1. ScYAl2O6 (P-3m1): HSE06 theoretical minimum vertical band gap 5.806 eV
2. wurtzite CdSe, -0.8% biaxial strain in the (0001) plane: HSE06@PBE theoretical electronic band gap 1.44 eV; vs observed: unstrained CdSe (hexagonal, P63mc): band gap = 1.8 eV
3. Re3V3Pt2 (P-6m2), on the lattice of Re3Mn3Pt2: revTPSS average DOS within approximately ±0.2 eV of the Fermi level 1.082 states/eV per atom
4. MoCrO6 (Pm): r2SCAN+rVV10 (remark: doubtful) reciprocal of the direction-averaged inverse hole effective mass 2.265 m_0
5. H12CrN4Cl2I (C2/m): PBE0 theoretical electronic band gap 4.79 eV
6. Li4NbCu3O8 (C2/m): PBEsol net magnetic moment μ 0.19 μ_B/atom
7. Cr2Fe2C (P4/mmm): MACE-MPA-0 (machine-learned potential) polycrystalline shear modulus in the Voigt-Reuss-Hill approximation 107.0 GPa, E_Hill 269.8 GPa, elastic constant C11 358.0 GPa, elastic constant C12 113.3 GPa, elastic constant C13 87.33 GPa, elastic constant C33 400.3 GPa
8. PtPdAu2 (P2/m): PET-MAD-S 1.6 (machine-learned potential) incompressibility 163 GPa
9. TiO2 (Pa-3), on the lattice of SnO2: GW (G₀W₀@PBE) theoretical minimum vertical band gap 2.275 eV; vs observed: unstrained TiO2 (anatase, I41/amd): smallest direct gap = 3.5 eV
10. vacancy-ordered double perovskite Rb2SnCl6 (Fm-3m): r²SCAN theoretical minimum vertical band gap 3.058 eV; vs observed: optical gap = 4.42 eV (powder, diffuse reflectance)
11. LaLuF6 (P2/m): SCAN theoretical electronic band gap 7.40 eV
12. AlNbO4 (P-4m2), at 10 GPa: PBE (remark: without LO-TO splitting) top zone-centre optical mode 754 cm⁻¹
13. LaGaO3 (Imma), -2.4% biaxial strain in the (010) plane: PBEsol longest Ga bond length in the first coordination shell 2.022 angstrom, out-of-plane strain ε_⊥ for the (010) orientation 2.481 %
14. wurtzite InSb (P63mc), +0.75% uniaxial strain along [1-100]: LDA strain energy 0.311 meV per atom, uniaxial stress σ (positive in tension) 0.424 GPa
15. Cs3ZnCl5 (I4/mcm), +3% uniaxial strain along [110]: PBEsol average strain perpendicular to the loading direction -0.669 %
16. PbSrSn2O6 (Fm-3m): PW91 (remark: doubtful) reciprocal of the direction-averaged inverse hole effective mass 1.202 m_0